Calculations on monoclinic SrAsH [P21/m] (under biaxial strain of +0.8% in the (010) plane) with HSE06 yield a lattice constant a of 4.410 Å, a unit-cell edge length b of 4.761 Å, a length of lattice vector c of 6.525 Å, a mass density of 3.999 g/cm3, an average nearest-neighbor distance of 1.944 Å and a shortest center-to-vertex distance in the Sr coordination polyhedron of 2.742 Å.
Calculations on Cs5CuO2Te [P4/mmm] (at 1 GPa) with r2SCAN yield a lattice constant a of 5.873 Å, a length of lattice vector c of 9.423 Å, a mass density of 4.535 g/cm3, an average nearest-neighbor distance of 2.668 Å, a shortest center-to-vertex distance in the Cs coordination polyhedron of 2.931 Å and a maximum distance from Cs to its first-shell neighbors of 2.957 Å.
Calculations on trigonal TaMoSe2Te2 [P3m1] with r2SCAN+rVV10 yield a lattice constant a of 3.495 Å, a length of lattice vector c of 13.60 Å, a mass density of 7.963 g/cm3, an average nearest-neighbor distance of 2.630 Å, a shortest center-to-vertex distance in the Mo coordination polyhedron of 2.561 Å and a maximum distance from Mo to its first-shell neighbors of 2.722 Å.
With r2SCAN, we obtain for monoclinic Hg2ZnSe3 [Cm] a lattice constant a of 7.332 Å, a unit-cell edge length b of 4.238 Å, a length of lattice vector c of 10.49 Å, a mass density of 7.168 g/cm3, an average nearest-neighbor distance of 2.561 Å and an average nearest-neighbor distance around Hg (CN = 4) of 2.652 Å.
Calculations on orthorhombic PbSnS2 [Amm2] with r2SCAN+rVV10 yield a lattice constant a of 4.146 Å, a unit-cell edge length b of 4.101 Å, a length of lattice vector c of 11.64 Å, a mass density of 6.544 g/cm3 and an average nearest-neighbor distance of 2.635 Å. In the lab, PbSnS2 (teallite, Pnma) shows a density of 6.501 g/cm³.
Calculations on orthorhombic magnesium orthosilicate (Mg2SiO4) [Cmc21] with HSE06 yield a lattice constant a of 2.759 Å, a unit-cell edge length b of 9.376 Å, a length of lattice vector c of 9.354 Å, a mass density of 3.861 g/cm3, an average nearest-neighbor distance of 1.843 Å and an average nearest-neighbor distance around Mg (CN = 4) of 2.047 Å. Measurements on Mg2SiO4 (forsterite, Pnma) find a density of 3.224 g/cm³ (single crystal, 298 K).
With PBEsol, we obtain for VCo3Al2 [P4/mmm] (-1.2% uniaxial strain along [001]) a lattice constant a of 2.835 Å, a length of lattice vector c of 8.518 Å, a mass density of 6.834 g/cm3, an average nearest-neighbor distance of 2.440 Å, a shortest center-to-vertex distance in the Co coordination polyhedron of 2.433 Å and a maximum distance from Co to its first-shell neighbors of 2.879 Å.
With r2SCAN, we obtain for cubic NbIr3 [Pm-3m] (under uniaxial strain of +1% in the [111] direction) a lattice constant a of 3.908 Å, a mass density of 18.64 g/cm3, an average nearest-neighbor distance of 2.752 Å, a shortest center-to-vertex distance in the Nb coordination polyhedron of 2.752 Å, a maximum distance from Nb to its first-shell neighbors of 2.774 Å and a mean lateral strain ε_lat of -0.181 %. When unstrained NbIr3 (L12, Pm-3m) is measured, the density is 18.8 g/cm³. When unstrained NbIr3 (L1_2, Pm-3m) is measured, a = 3.89 Å.
Calculations on monoclinic CuAs3O8 [C2/m] with r2SCAN yield a lattice constant a of 8.058 Å, a mass density of 4.374 g/cm3 and a β (conventional cell) of 98.71 °.
With r2SCAN, we obtain for ZrNbMoIr [F-43m] a lattice constant a of 6.487 Å, a mass density of 11.49 g/cm3 and an average nearest-neighbor distance of 2.809 Å.
With r2SCAN, we obtain for cubic LaOH [F-43m] a lattice constant a of 5.673 Å, a mass density of 5.672 g/cm3, an average nearest-neighbor distance of 2.457 Å and an average nearest-neighbor distance around La (CN = 8) of 2.457 Å.
With PBEsol, we obtain for orthorhombic ScCoZn [Imma] a lattice constant a of 4.985 Å, a unit-cell edge length b of 5.113 Å, a length of lattice vector c of 6.720 Å, a mass density of 6.564 g/cm3 and an average nearest-neighbor distance of 2.551 Å.
With r2SCAN+D3(BJ), we obtain for trigonal HfZr2Se6 [P-31m] a lattice constant a of 6.536 Å, a length of lattice vector c of 6.185 Å, a mass density of 6.058 g/cm3, an average nearest-neighbor distance of 2.672 Å and an average nearest-neighbor distance around Se (CN = 3) of 2.682 Å.
With r2SCAN, we obtain for hexagonal Nb4Se3S [P-6m2] (15 GPa) a lattice constant a of 6.616 Å, a length of lattice vector c of 3.389 Å, a mass density of 8.280 g/cm3, an average nearest-neighbor distance of 2.501 Å, a shortest center-to-vertex distance in the Se coordination polyhedron of 2.575 Å and a maximum distance from Se to its first-shell neighbors of 2.613 Å.
With r2SCAN, we obtain for triclinic AlPS2Se2 [P1] a lattice constant a of 5.760 Å, a unit-cell edge length b of 5.771 Å, a length of lattice vector c of 5.946 Å, a mass density of 3.130 g/cm3 and an average nearest-neighbor distance of 2.144 Å.
Calculations on rhombohedral GaAlN2 [R-3m] (12 GPa) with r2SCAN yield a lattice constant a of 2.881 Å, a length of lattice vector c of 14.12 Å, a mass density of 6.120 g/cm3, an average nearest-neighbor distance of 2.023 Å, a shortest center-to-vertex distance in the Al coordination polyhedron of 2.008 Å and a maximum distance from Al to its first-shell neighbors of 2.008 Å.
Calculations on Al2BP2As [I-4m2] with r2SCAN yield a lattice constant a of 3.654 Å, a length of lattice vector c of 16.24 Å, a mass density of 3.087 g/cm3, an average nearest-neighbor distance of 2.236 Å, a shortest center-to-vertex distance in the P coordination polyhedron of 2.121 Å and a maximum distance from P to its first-shell neighbors of 2.337 Å.
Calculations on MgLaCo2P2 [P-3m1] with PBEsol yield a lattice constant a of 3.972 Å, a length of lattice vector c of 6.708 Å, a mass density of 6.213 g/cm3 and an average nearest-neighbor distance of 2.418 Å.
Calculations on Ba2In2O5 [Ima2] (-1% biaxial strain in the (001) plane) with r2SCAN yield a lattice constant a of 16.54 Å, a unit-cell edge length b of 6.074 Å, a length of lattice vector c of 6.034 Å, a mass density of 6.402 g/cm3, an average nearest-neighbor distance of 2.208 Å and a shortest center-to-vertex distance in the In coordination polyhedron of 2.031 Å. As measured, Ba2In2O5 (Ima2) has a = 16.754, b = 6.105, c = 5.973 Å (diffraction, on the paper's own axes).
With r2SCAN, we obtain for Si7C [I-42m] a lattice constant a of 5.173 Å, a length of lattice vector c of 10.24 Å, a mass density of 2.527 g/cm3 and an average nearest-neighbor distance of 2.096 Å.
Calculations on tetragonal CsKH2I4 [I422] (1.5 GPa) with HSE06 yield a lattice constant a of 8.053 Å, a length of lattice vector c of 8.748 Å, a mass density of 3.991 g/cm3, an average nearest-neighbor distance of 2.349 Å, a shortest center-to-vertex distance in the H coordination polyhedron of 1.894 Å and a maximum distance from H to its first-shell neighbors of 1.894 Å.
With r2SCAN, we obtain for orthorhombic Nb4Ni [Fmmm] (12 GPa) a lattice constant a of 3.349 Å, a unit-cell edge length b of 4.231 Å, a length of lattice vector c of 21.91 Å, a mass density of 9.206 g/cm3, an average nearest-neighbor distance of 2.603 Å and a shortest center-to-vertex distance in the Ni coordination polyhedron of 2.540 Å.
With r2SCAN, we obtain for Na2CuAsS4 [I-42m] a lattice constant a of 5.319 Å, a length of lattice vector c of 12.84 Å, a mass density of 2.858 g/cm3 and an average nearest-neighbor distance of 2.344 Å.
With r2SCAN, we obtain for monoclinic Sr2Bi2O2Te3 [C2/m] a lattice constant a of 14.43 Å, a unit-cell edge length b of 4.298 Å, a length of lattice vector c of 9.746 Å, a mass density of 6.496 g/cm3, an average nearest-neighbor distance of 2.530 Å and a β (conventional cell) of 121.5 °.
With HSE06, we obtain for Pb4SnSTe4 [R-3m] a lattice constant a of 4.504 Å, a length of lattice vector c of 55.22 Å, a mass density of 7.650 g/cm3, an average nearest-neighbor distance of 3.158 Å, a shortest center-to-vertex distance in the S coordination polyhedron of 3.040 Å and a maximum distance from S to its first-shell neighbors of 3.040 Å.
With r2SCAN, we obtain for trigonal lanthanum oxyselenide (La2O2Se) [P-3m1] (2 GPa) a lattice constant a of 4.062 Å, a length of lattice vector c of 7.122 Å, a mass density of 6.345 g/cm3, an average nearest-neighbor distance of 2.542 Å, a shortest center-to-vertex distance in the O coordination polyhedron of 2.399 Å and a maximum distance from O to its first-shell neighbors of 2.427 Å. When La2O2Se (P-3m1) at ambient pressure is measured, a = 4.07, c = 7.124 Å (diffraction).
Calculations on InAlS2 [P-1] with PBEsol yield a lattice constant a of 5.881 Å, a unit-cell edge length b of 6.336 Å, a length of lattice vector c of 6.350 Å, a mass density of 3.680 g/cm3 and an average nearest-neighbor distance of 2.432 Å.
Calculations on Be2Hg2STe3 [Pmm2] with HSE06 yield a lattice constant a of 4.102 Å, a unit-cell edge length b of 4.167 Å, a length of lattice vector c of 12.17 Å, a mass density of 6.660 g/cm3 and an average nearest-neighbor distance of 2.512 Å.
Calculations on NbW [Cmmm] (at 10 GPa) with r2SCAN yield a lattice constant a of 3.177 Å, a unit-cell edge length b of 4.499 Å, a length of lattice vector c of 4.513 Å, a mass density of 14.25 g/cm3, an average nearest-neighbor distance of 2.754 Å and a shortest center-to-vertex distance in the Nb coordination polyhedron of 2.754 Å.
Calculations on orthorhombic NiPb4 [Fmmm] with r2SCAN yield a lattice constant a of 6.506 Å, a unit-cell edge length b of 6.514 Å, a length of lattice vector c of 12.98 Å, a mass density of 10.72 g/cm3, an average nearest-neighbor distance of 2.814 Å and an average nearest-neighbor distance around Pb (CN = 8) of 3.142 Å.
With r2SCAN, we obtain for tetragonal Cs3RbS2 [P-4m2] a lattice constant a of 5.708 Å, a length of lattice vector c of 8.071 Å, a mass density of 3.462 g/cm3, an average nearest-neighbor distance of 3.486 Å, a shortest center-to-vertex distance in the Cs coordination polyhedron of 3.467 Å and a maximum distance from Cs to its first-shell neighbors of 3.524 Å.
Calculations on rhombohedral MgZn3Se3Te [R3m] with r2SCAN yield a lattice constant a of 4.138 Å, a length of lattice vector c of 40.65 Å, a mass density of 4.835 g/cm3 and an average nearest-neighbor distance of 2.485 Å.